Computed values

Crystal & Space group & System & Theory & Remark & Result & experimental value \\
\hline
RhPTe & P2₁3 & - & DFT (LDA) & - & mean electron mass 2.50 electron masses & - \\
LaAgOSe & P4/nmm & -1% uniaxial strain along [001] & r2SCAN+D3(BJ)-ATM & - & volume 19.7 Å³ per atom & - \\
Pt₃W₂Nb & P4/mmm & - & PET-OMat-S (machine-learned potential) & - & elastic constant C44 156.5 GPa; Poisson's ratio (Hill average) 0.282; longitudinal speed of sound in a polycrystal 4.838 km/s; transverse speed of sound in a polycrystal 2.666 km/s; elastic Debye temperature 351.8 K & - \\
AlCu₂ & Fm3̄m & - & MS2 & - & volume 14.8 Å³ per atom & - \\
Ga₃Cu₂ & P3̄m1 & uniaxial ε_[0001] = +2.25%, ε⊥ = 0 & r2SCAN+D3(BJ) & - & density of states within about 0.2 eV of the Fermi level 0.348 states/eV per atom & - \\
silica (SiO₂) & P2₁ & under 4 GPa pressure & DFT-PBEsol & without LO-TO splitting & top optical phonon 1249 cm⁻¹ & SiO2 (rutile (stishovite), P42/mnm) at ambient pressure: highest zone-centre phonon 967 cm⁻¹ (Raman scattering) \\
Ba2Sc2O5 & P4/mmm & at 3 GPa & CHGNet 0.3.0 (machine-learned potential) & - & lowest optical phonon at the zone centre (negative if imaginary) 76.93 cm⁻¹ & - \\
AlAg₂BSe₄ & I4̄ & - & DFT-PBEsol & - & bulk modulus 72 GPa & - \\
GaAgGeSe₄ & I4̄ & cell parameters taken from AgGaSiSe₄ & DFT-PBEsol & - & lowest optical phonon at the zone centre (negative if imaginary) 51.16 cm⁻¹ & - \\
LuNaRb₂F₆ & I4/m & - & DFT-PBEsol & - & elastic constant C33 69.25 GPa; elastic constant C44 13.24 GPa; Poisson's ratio (Hill average) 0.302; longitudinal speed of sound in a polycrystal 3.584 km/s; transverse speed of sound in a polycrystal 1.909 km/s; elastic Debye temperature 247.5 K & - \\
wolframite-type NiMoO4 & P2/c & -3% biaxial strain in the (001) plane, other dimensions held & DFT-HSE06 & not the ground state & mean distance to the nearest neighbour 1.833 Å; shortest distance from Mo to its first shell of neighbours 1.760 Å; longest distance from Mo to its first shell of neighbours 2.103 Å & - \\
RhIr₂V & P4/mmm & under biaxial strain of +1% in the (110) plane & DFT (LDA) & - & volume 13.5 Å³ per atom & - \\